SevenNet-0 (machine-learned potential) predicts that monoclinic AuZnP$_{3}$ [C2/m] (+3% uniaxial strain along [100]) has an atomic volume of 19.1 Å³ per atom. GW (G0W0@LDA) predicts that trigonal HfSnS$_{4}$ [P3m1] has a calculated minimum direct band gap of 2.659 eV. HSE06@PBE predicts that monoclinic Cd$_{5}$ZnS$_{5}$Se [P2] (+1.5% uniaxial strain along [001]) has a calculated minimum direct band gap of 1.921 eV. MACE-MPA-0 (machine-learned potential) predicts that SnSi5Ge6 [Cm] (-0.5% uniaxial strain along [010]) has a total energy per atom referenced to zero strain of 0.170 meV per atom and a uniaxial stress (+ tensile, − compressive) of -0.473 GPa. DFT-LDA predicts that Fe2PtPd [P4/mmm] has a density of states within about 0.2 eV of the Fermi energy of 0.685 states/eV per atom, a mean Fermi velocity ⟨v$_{F}$⟩ of 4.525 10⁵ m/s, a DOS spin polarization near E$_{F}$ of -53.41 % and a maximum site-projected spin moment of 2.901 μ_B. DFT (PBE) predicts that monoclinic ZnGeN$_{2}$ [P2$_{1}$/c] (+1% uniaxial strain along [100]) has an atomic volume of 12.4 Å³ per atom. In the lab, unstrained ZnGeN2 (Pna21) shows a volume of 11.40 Å³/atom (diffraction). rev-vdW-DF2 gives NbW3S8 [Imm2] (-1% biaxial strain in the (010) plane) an atomic volume of 17.9 Å³ per atom. DFT (PBEsol) gives rhombohedral ordered Hg$_{0.5}$Zn$_{0.5}$Se [R3m] a mass density of 6.881 g/cm3, a mean NN distance of 2.499 Å, a cell parameter a of 4.154 Å, a cell parameter along the c axis of 20.53 Å and an average of the 4 shortest interatomic distances from the Se site of 2.556 Å. DFT (r2SCAN) gives orthorhombic ordered Sn$_{0.5}$Si$_{0.5}$O$_{2}$ [Pnc2] (+2.25% shear strain between [001] and [010]) a calculated minimum direct band gap of 2.889 eV. DFT (r2SCAN) gives bcc Sr a density of states within about 0.2 eV of the Fermi energy of 1.438 states/eV per atom, a mean Fermi velocity ⟨v$_{F}$⟩ of 2.934 10⁵ m/s, a single-crystal elastic constant C11 of 10.39 GPa, a single-crystal elastic constant C12 of 10.11 GPa and a single-crystal elastic constant C44 of 10.55 GPa. PET-MAD-S 1.6 (machine-learned potential) predicts that CsCd4As3 [P4/mmm] has an atomic volume of 28.0 Å³ per atom. When it is measured, the volume is 27.29 Å³/atom (200 K, diffraction). WC predicts that hexagonal CoCu [P$\bar{6}$m2] (-1.6% biaxial strain in the (11-20) plane) has a calculated E$_{g}$ of 0.00 eV.